molybdenum sulfoselenide [P-3m1] / r2SCAN+rVV10 / layer thickness z$_{max}$ − z$_{min}$ from atomic coordinates: 3.21 Å / relaxation strain of the exfoliated layer: 0.0 % / centre-to-centre layer separation in the crystal: 6.44 Å / shortest interatomic distance between layers: 3.60 Å
SnAuGd(10-10) [P6$_3$mc], top layer AuSn, then 2 Gd / r²SCAN / workfunction: 4.68 eV
K2NiF4-type ZrBa$_2$O$_4$, K substitutional on Ba / r2SCAN with HSE06 band edges / luminescence band width at 300 K for capture of an electron by the defect with charge 0: 0.63 eV
antiperovskite AlLa$_3$N(111) [Pm-3m], top layer La$_3$Al, then N and, on the other side, top layer N, then La$_3$Al / r2SCAN+rVV10 / mean surface energy γ: 1.28 J/m2 / mean direction-averaged surface stress (tensile positive): 0.7 N/m
IrTa$_2$Te$_6$ [C2/m] / r2SCAN+rVV10 / ΔE$_f$: -0.34 eV atom⁻¹
RuMg$_2$LiH$_7$ [P6$_3$/mmc], Tb substitutional on Li / r2SCAN with HSE06 band edges (remark: further charges may be stable) / photoluminescence linewidth at 300 K for recombination of a valence-band hole with the defect in charge state +1: 0.54 eV
Au$_3$CuSc$_2$(100) [P4mm], top layer a half-occupied layer of ScAu$_2$, then ScCuAu / r²SCAN / workfunction: 3.71 eV
TbTlS$_2$(10-14) [R-3m], top layer S, then TlTb / r2SCAN+rVV10 (remark: 4f levels left out) / calculated surface band gap: 1.78 eV
Ba2CoRuO6 [C2/m], (110) surface, ending in half a plane of Co over Ba, from the bulk band edges / HSE06 / conduction band minimum below the vacuum level: 2.65 eV
barium diselenide [I4/mmm] / r2SCAN+rVV10 / V/N: 32.4 Å^3/atom [experimental value: BaSe2 (C2/c): volume 33.10 Å³/atom (diffraction)]
Ti$_2$Tb$_2$O$_5$S$_2$ [I4/mmm], Mg substitutional on Tb / DD-RSH-CAM (remark: further charges may be stable; 4f levels left out) / (-/0) defect level above the top of the valence band: 0.26 eV / (-/0) defect level below the bottom of the conduction band: 2.35 eV
HgPbP14 [Pnma], Ge on P's site, site 4c at 0.09 0.25 0.39 / r2SCAN with HSE06 band edges (remark: further charges may be stable) / E$_{ZPL}$ (electron capture, initial charge 0): 1.31 eV / reorganization energy for electron capture by the q = 0 defect: 0.23 eV / mean phonon energy of the q → q − 1 electron-capture transition with q = 0: 20 meV / S (Huang–Rhys, lower bound) for e⁻ capture at q = 0: 11.6 / classical activation energy for non-radiative electron capture by a centre of charge 0: 1.25 eV / emission peak energy for radiative electron capture in charge state 0: 1.08 eV
L-Mg$_2$NF, C substitutional on N / r2SCAN with HSE06 band edges (remark: further charges may be stable) / (0/+) defect level above the top of the valence band: 0.90 eV / (0/+) defect level below the bottom of the conduction band: 2.71 eV / (-/0) defect level above the top of the valence band: 1.82 eV / (-/0) defect level below the bottom of the conduction band: 1.78 eV
(Ta$_{0.75}$Nb$_{0.25}$)$_2$O$_5$ [C2/c], random substitutional alloy / r²SCAN / mean Ta–O NN distance: 2.00 Å / mean Nb–O NN distance: 2.01 Å
YSeF [P21/m], interstitial H / DD-RSH-CAM / (-/+) defect level above the top of the valence band: 2.23 eV / (-/+) defect level below the bottom of the conduction band: 1.48 eV
B1 lead monotelluride, O substitutional on Te / r2SCAN+rVV10 with HSE06 band edges / no-phonon line energy for hole trapping by the defect in charge state -2: 0.93 eV / relaxation energy E$_{rel}$ (hole capture, initial charge -2): 0.40 eV / average vibrational quantum for hole capture by a center of charge -2: 10 meV / Huang–Rhys factor (lower bound) for hole capture in the -2 charge state: 38.1 / classical hole capture barrier (q = -2): 0.18 eV / vertical emission energy for radiative hole capture by the -2 state: 0.53 eV